Computed values

compound	symmetry	system	functional	remark	result	expt.
WTiSeS	P3m1, no. 156	-	PBEsol	-	D_calc 9.415 g/cm³; mean nearest-neighbor separation 2.455 angstrom; unit cell dimension a 3.239 angstrom; cell length c 6.652 angstrom; average distance d_avg from W to the 6 nearest atoms 2.521 angstrom	-
GaInScN3	Cm, no. 8	-	PBE	doubtful	directionally averaged hole effective mass (harmonic mean) 0.559 m_e	-
NiPtSe2	-	freestanding sheet, bilayer, one layer rotated by 180°, Se directly above Ni	optB88-vdW	doubtful	vacuum work function 5.11 eV	-
PtCoGeSi	P4mm, no. 99	-	SCAN	doubtful	density of states within about 0.4 eV of the Fermi energy 0.500 states/eV per atom	-
ZrSc2As2SeS	Pmm2, no. 25	superlattice with a 2 + 2 repeat	PBE	-	enthalpy of formation -1.31 eV per atom	-
Ga3AlP2As2	Cm	-	PW91	doubtful: it includes the strain energy of another functional's geometry	enthalpy of formation -0.42 eV per atom	-
FeNi	P-6m2, no. 187	-	PW91	-	net spin moment 1.57 μB/atom	FeNi (alloy, Fm-3m): saturation moment per atom 1.64 μB (magnetic induction)
BiSbTe3	-	sheet, two layers, parallel, Te over Te	PBE+D3(BJ)	-	electron affinity (EA) 4.27 eV	-
WSSe	-	freestanding sheet, 2L, parallel, top-layer S over bottom-layer Se	r2SCAN+rVV10	doubtful	ionization energy 4.62 eV	-
HfSeTe	-	freestanding sheet	PBE+rVV10L	-	density of states within about 0.2 eV of the Fermi energy 0.226 states/eV per atom	-
BiSbSeTe2	-	freestanding sheet	r2SCAN+rVV10	doubtful: it includes the strain energy of another functional's geometry	enthalpy of formation -0.21 eV per atom	-
PdTiHfZrSi4	Pm, no. 6	superlattice with a 1 + 1 repeat	TPSS	-	density of states within about 0.4 eV of the Fermi energy 0.512 states/eV per atom	-
Bi2SeTe2	-	freestanding sheet, bilayer, parallel stacking, Te over Te	HSE06@PBE	doubtful	electron affinity (EA) 4.96 eV	-
silver selenide	Fm-3m, no. 225	-	r2SCAN	-	enthalpy of formation -0.09 eV per atom	Ag2Se (P212121): formation enthalpy -38 kJ/mol (298 K)
nickel bromide	-	freestanding sheet, 2L, θ = 180°, Br aligned over a deeper Br atom	HSE06	-	ionization energy 7.21 eV	-
HgCdS2	Pmc21, no. 26	superlattice with a 1 + 1 repeat	Stillinger-Weber (force field)	-	mean atomic volume 25.0 Å^3/atom	-